tetragonal Ga2AlBN4 (P-42m, tetragonal) by HSE06 -> calculated minimum direct band gap 4.332 eV, hole effective mass mh* harmonically averaged over directions 0.609 m0
rhombohedral PbIn4P4Se (R3m, rhombohedral) by HSE06 -> calculated minimum direct band gap 1.161 eV
Ba2BiTaO6 (R-3) by HSE06 -> calculated minimum direct band gap 3.643 eV [measured: Ba2BiTaO6 (R-3): band gap = 3.2 eV (film, 40 nm, optical absorption)]
zinc blende LiF (F-43m, cubic) by DD-r2SCANH -> calculated minimum direct band gap 14.15 eV [measured: LiF (rock-salt, Fm-3m): band gap = 14.0 eV (approximate)]
monoclinic ordered PtZr0.5Ti0.5S2Se2 (C2/m, monoclinic), on the lattice of Hf2ZrTiS4Se4 by HSE06+D3(BJ) -> calculated minimum direct band gap 0.996 eV
tetragonal ordered Ba0.8Ca0.2Te (I4/mmm, tetragonal) by LDA -> calculated minimum direct band gap 1.420 eV
rhombohedral HfS2 (R-3m, rhombohedral), +1% uniaxial strain along [0001] by evGW0@PBEsol -> calculated minimum direct band gap 3.307 eV
tetragonal ordered InP0.2As0.8 (I-4m2, tetragonal) by HSEsol -> calculated minimum direct band gap 0.407 eV